First-principles data

CsRbLi2Zn2O4 in C222 (-1% axial strain in the [001] direction) was studied in DFT-r2SCAN (remark: without LO-TO splitting), where its highest optical phonon frequency at Γ equals 564 cm⁻¹.
SrCuAgGeS3Se in P1 (at a pressure of 8 GPa) was studied in DFT-PBEsol (remark: without LO-TO splitting), where its highest optical phonon frequency at Γ equals 420 cm⁻¹.
Within HSE06+D3(BJ), bismuth sulfoiodide in C2/m (remark: without LO-TO splitting) is found to have a highest optical phonon frequency at Γ of 294 cm⁻¹. Measurements on BiSI (Pnma) find a highest zone-centre phonon of 284 cm⁻¹ (film, Raman).
the beryllium cadmium oxide BeCd2O3 in Imm2 (-1.6% (001) biaxial strain) was studied in DFT-PBEsol (remark: without LO-TO splitting), where its highest optical phonon frequency at Γ equals 754 cm⁻¹.